Computed values

Task: estimate the DFT-HSE06 result for Y2CoCuC in P4/mmm (on the lattice of Y2CoPdC).
Answer: total magnetic moment per atom 0.0 μB per atom

Task: estimate the DFT-PBEsol result for InAl2P2N in P3m1.
Answer: lowest zone-centre optic mode frequency (negative when imaginary) 71.05 cm-1

Q: What does vdW-DF3-opt1 give for ZrTiSnS6 in P3m1?
A: The calculated bandgap is 0.4 eV.

Q: What does DFT-r2SCAN give for In4AsSb3 in R3m (on the lattice of In4PSb3)?
A: The calculated bandgap is 0.0 eV.

Q: What does vdW-DF-cx give for tantalum sulfide (TaS2) in P-3m1 (in the unit cell of TaSe2)?
A: The lowest zone-centre optic mode frequency (negative when imaginary) is 200.8 cm-1.

Q: What does PET-OMAD-S (machine-learned potential) give for TaAsO5 in P4/nmm (under uniaxial strain of -2.4% in the [110] direction)?
A: The energy difference ΔE with respect to the unstrained lattice is 3.410 meV atom⁻¹ and the applied uniaxial stress (σ > 0 for tension) is -3.431 GPa.

Q: What does DFT-HSE06 give for Na2SeI4 in I4/mmm (remark: doubtful)?
A: The average electron effective mass is 0.40 mₑ.

Task: estimate the r2SCAN+D4 result for barium lanthanum zinc telluride (BaLa2ZnTe5) in I4/mcm.
Answer: atomic volume 33 Å³/atom

Q: What does r2SCAN+rVV10 give for yttrium gallium nitride (YGa3N4) in I-42m?
A: The enthalpy of formation is -0.9 eV per atom.

Task: estimate the MS1 result for L12 TiPd3.
Answer: atomic volume 15 Å³/atom
Measurements on it find a volume of 13.94 Å³/atom (diffraction).

Task: estimate the rVV10 result for 2H-VSe2 (remark: doubtful).
Answer: near-Fermi-level density of states (DOS, window half-width ≈ 0.2 eV) 0.292 states/eV per atom

Task: estimate the DFT-r2SCAN result for Ag2VPO6 in C2/m (biaxially strained by -2% in the (010) plane).
Answer: static dielectric constant ε0 15

Task: estimate the DFT-r2SCAN result for Ba4SiGeTe4Se4 in Pm.
Answer: average electron effective mass 0.51 mₑ

Task: estimate the DFT-PBEsol result for MoRu2Ni in P4/mmm.
Answer: near-Fermi-level density of states (DOS, window half-width ≈ 0.2 eV) 0.682 states/eV per atom, average Fermi velocity 4.512 10⁵ m/s, modulus of rigidity (Hill average) 158.7 GPa, polycrystalline Young's modulus (Hill) 405.6 GPa, second-order elastic constant C11 470.2 GPa and second-order elastic constant C12 194.0 GPa

Task: estimate the MACE-MPA-0 (machine-learned potential) result for InBNAs in R3m.
Answer: lowest zone-centre optic mode frequency (negative when imaginary) 21.42 cm-1

Q: What does optB88-vdW give for cobalt nickel sulfide (CoNi3S4) in P-43m?
A: The total magnetic moment per atom is 0.2 μB per atom.

Q: What does DFT-PBEsol give for iron phosphide (Fe2P) in I4/mcm?
A: The atomic volume is 11 Å³/atom.
In the lab, Fe2P (P-62m) shows a volume of 11.46 Å³/atom (295 K, diffraction).

Task: estimate the DFT-PBEsol result for Cu2ZnGeSe4 in I-4 (remark: without LO-TO splitting).
Answer: ω_max(Γ) 252 cm-1

Q: What does DFT-PBEsol give for intermetallic Nb3Ru4Cu in I4/mmm (remark: without LO-TO splitting)?
A: The ω_max(Γ) is 267 cm-1.

Task: estimate the DFT-r2SCAN result for BaSn2 in Pnma.
Answer: atomic volume 37 Å³/atom
In experiments on BaSn2 (P-3m1), the volume is 34.65 Å³/atom (293 K, diffraction).

Task: estimate the MACE-MPA-0 (machine-learned potential) result for PbGaAlTe4 in P4/nbm.
Answer: modulus of rigidity (Hill average) 11.22 GPa, polycrystalline Young's modulus (Hill) 29.41 GPa, second-order elastic constant C11 31.64 GPa, second-order elastic constant C12 23.83 GPa, second-order elastic constant C13 15.36 GPa and second-order elastic constant C33 64.43 GPa

Q: What does DFT-HSE06 give for In2AlGaP2Sb2 in Cm?
A: The cell length a is 14.15 angstrom, the lattice constant b is 4.236 angstrom, the cell length c is 7.354 angstrom, the crystallographic density Dx is 4.834 g/cm3, the average nearest-neighbor distance is 2.506 angstrom and the angle between the a and c axes of the conventional cell is 100.0 deg.

Q: What does DFT-r2SCAN give for Al2BP2As in P3m1 (biaxially strained by +0.5% in the (0001) plane)?
A: The atomic volume is 18 Å³/atom.

Task: estimate the BEEF-vdW result for BiSbSTe2 in C2/m.
Answer: atomic volume 34 Å³/atom